DFT results

BiMgRb (P4/nmm), -0.75% biaxial strain in the (110) plane
functional: mBEEF
volume: 36.0 Å^3/atom

ordered Sc0.25Ga0.25Al0.5N (P-42m), +1% biaxial strain in the (001) plane
functional: r2SCAN+rVV10
volume: 11.7 Å^3/atom

ordered Ba0.5Ca0.5ZnGa (P-3m1)
functional: DFT (PBEsol)
volume: 23.4 Å^3/atom

SnIn7Ni4 (P-43m)
functional: SCAN
volume: 19.2 Å^3/atom

strontium indium sulfide (SrIn2S4) (I422)
functional: PET-MAD-S 1.6+D3(BJ) (machine-learned potential)
volume: 25.6 Å^3/atom
measured: SrIn2S4 (Fddd): volume = 25.66 Å³/atom (diffraction)

CdPb4STe4 (R3m)
functional: HSE12s+SOC
volume: 31.3 Å^3/atom

Al3Cu2NiTiY2 (Amm2)
functional: r2SCAN+rVV10
volume: 17.2 Å^3/atom

AlF3 (Pm-3m)
functional: r2SCAN+D3(BJ)-ATM
volume: 11.6 Å^3/atom
measured: AlF3 (R-3c): volume = 10.92 Å³/atom (diffraction)

ordered Ba3Si0.5Ge0.5O (Imm2), at 2 GPa
functional: DFT-LDA
volume: 27.5 Å^3/atom

ordered Sn0.375Ge0.625 (P-4m2)
functional: DFT (PBEsol)
volume: 27.1 Å^3/atom

BiSc2Te (C2/m)
functional: DFT (r2SCAN)
volume: 26.3 Å^3/atom

Al5N4P (I-4m2)
functional: hybrid DFT (HSE06)
volume: 12.0 Å^3/atom

TaLuP2 (P63/mmc)
functional: hybrid DFT (HSE06)
volume: 17.9 Å^3/atom

lithium tetraiodoaluminate (LiAlI4) (I-4), -1.5% biaxial strain in the (100) plane
functional: DFT (PBEsol)
volume: 38.5 Å^3/atom

ordered AgGaS0.5Se1.5 (C2)
functional: DFT (r2SCAN)
volume: 23.9 Å^3/atom

Pb3Hg2Se2Te3 (R3m)
functional: DFT (PBEsol)
volume: 28.8 Å^3/atom

Au3Cu2Ca (P6/mmm)
functional: r2SCAN+SOC
volume: 18.2 Å^3/atom

PtLaSiN (P4/nmm)
functional: optB88-vdW
volume: 17.0 Å^3/atom

Pb2CrSbO6 (C2/m)
functional: HISS
volume: 12.3 Å^3/atom

Ga2AlBSb4 (P3m1)
functional: DFT-LDA
volume: 25.3 Å^3/atom

NiWP (P-62m)
functional: DFT (r2SCAN)
volume: 12.2 Å^3/atom

RhIrTi2 (Fm-3m)
functional: PET-OMat-S (machine-learned potential)
volume: 15.1 Å^3/atom

CdCo3O4 (R3m)
functional: DFT (PBEsol)
remark: not the ground state
volume: 11.9 Å^3/atom

GaSrP (P4/nmm)
functional: MACE-MPA-0 (machine-learned potential)
volume: 27.3 Å^3/atom

Ga2MgGe (P4/mmm)
functional: WC
volume: 18.5 Å^3/atom

Zr8Co2CuNi (P422)
functional: HSE03
volume: 18.4 Å^3/atom

SnZn6O8 (Fm-3m)
functional: DFT (PBEsol)
volume: 10.6 Å^3/atom

IrCuAl3 (I4mm)
functional: DFT (r2SCAN)
volume: 13.9 Å^3/atom

B1 magnesium telluride
functional: DFT (r2SCAN)
volume: 26.3 Å^3/atom
measured: MgTe (P63mc): volume = 33.00 Å³/atom (diffraction)

Pd2Ca3 (Immm)
functional: DFT (PBEsol)
volume: 24.6 Å^3/atom

AsSeCl (P3m1), at 4 GPa
functional: DFT-LDA
volume: 20.7 Å^3/atom

ordered RuGe0.5Si0.5 (Fm-3m)
functional: DFT (PBEsol)
volume: 12.9 Å^3/atom